Calculated properties

Compound, Space group, Case, Theory, Remark, Result, observed
ZrSSe, -, "P replacing S in a sheet, 1/12 substitution", DFT (PBEsol), doubtful, work function 6.0 eV, -
In3AsSb2, Imm2, "(010) surface, 20.3 Å film", DFT (PBEsol), -, electron affinity 4.4 eV, -
zinc-blende MnN, F-43m, -, DFT (PBEsol), -, unit-cell edge length a 4.206 Å, -
Sr2ZrTiO6, "I4/m, no. 87", "neutral Zr-on-Sr antisite, 40-site supercell", r2SCAN meta-GGA, -, average displacement of first-nearest-neighbor atoms away from the defect site -0.139 Å; largest displacement of a host atom 0.819 Å, -
CoAlO3, R-3, "(0001) surface, 8.6 Å film", TPSS, -, VBM depth below vacuum 7.1 eV, -
L10 FePd, -, -, MEAM (force field), -, volume 14 Å3/atom, -
Ta2TiC3, C2/m, "Ge substituting for C (next to 6 Ta), under -0.75% of biaxial strain in the (11-20) plane ({110} on the underlying cubic axes), 1 in 12", DFT (PBE), -, density of electronic states g(E) within roughly 0.4 eV on either side of the Fermi level 0.306 states/eV per atom, -
WMo, Cmmm, -, DFT (PBEsol), -, volume 16 Å3/atom, -
WMoSi4, C2/m, "neutral Si vacancy (next to 3 Mo, 5 Si and 2 W), 36-atom cell, from the pure elements", PET-OMat-S (machine-learned potential), -, E_form 2.1 eV, -
Cs2CuNbSe4, "Fddd, no. 70", -, DFT (PBEsol), -, unit-cell edge length a 5.720 Å; b 14.46 Å; unit-cell parameter c 25.17 Å; density ρ 4.712 g/cc; average nearest-neighbor distance ⟨d_NN⟩ 2.720 Å; minimum distance between any two atoms 2.409 Å, "a = 5.804, b = 14.486, c = 25.418 Å (293 K, diffraction, on the paper's own axes)"
HfZrS4, "I-4m2, no. 119", "(100) surface, 7.6 Å slab", r2SCAN meta-GGA, -, VBM depth below vacuum 6.0 eV, -
GeSb2Se2Te2, R3m, "sheet, 1 layer", DFT-LDA, -, E_form -0.1 eV atom⁻¹, -